First-principles data

Ca3GeO4Cl2 [Pnma] by DFT (r2SCAN) => D_calc 3.16 g/cc, energy relative to competing phases 4 meV atom⁻¹, cohesion energy 5.19 eV atom⁻¹
rhombohedral potassium hexafluoroantimonate (KSbF6) [#148] by hybrid DFT (HSE06) => computed direct band gap 7.67 eV
Tl in a dilute Ag–Tl alloy at 550 °C and +0.4 GPa by our DFT code (LDA) (remark: positive pressure is hydrostatic tension) => binding energy of a vacancy to the solute 0.200 eV, solute–vacancy exchange barrier 0.395 eV, log₁₀[D_solute/(cm² s⁻¹)] -12.48
tetragonal beryllium molybdate (BeMoO4) [#82] by DFT (r2SCAN) => E_f -2.36 eV atom⁻¹
α-pentatantalum trisilicide [#140] by r²SCAN+rVV10 => E_f -0.63 eV atom⁻¹; vs experimental value: formation enthalpy -439 kJ/mol (powder, Knudsen effusion or EMF measurements)
monoclinic InZr2SbO8 [#12] by DFT (r2SCAN) => volume 12.6 A^3/atom
cubic AcPd2Pb(111) surface [#225] by r²SCAN+rVV10 (remark: perhaps lowered by a distortion) => specific surface energy 0.85 J/m2
tetragonal FeGa2 [#139] by DFT (r2SCAN) => volume 13.4 A^3/atom
CdTe with 35% CdSe, doped with 10^18.5 cm⁻³ P, grown at 1000 °C with anion share 0.3 by VASP (PBEsol with hybrid band edges) (remark: in holes, at the solubility limit) => log₁₀ of the upper limit on doping in cm⁻³ 16.13
alpha-ZrNCl [Pmmn], (001) surface by HSE06, with the vacuum from r²SCAN+rVV10 => HSE06 ionisation potential (IP) 7.16 eV, HSE06 electron affinity of the most stable surface 4.27 eV
orthorhombic Na2Pd2Ag(101) surface [#71] by DFT (r2SCAN) => E_vac − EF 3.37 eV
silicon (111) surface strained by +1.2% with phosphorus on two-thirds of its sites and chlorine on the rest by VASP (PBE) => energy of grafting -0.134 eV per site, depth of the valence band maximum below the vacuum level 5.51 eV, electron affinity (E_vac − EC) 5.02 eV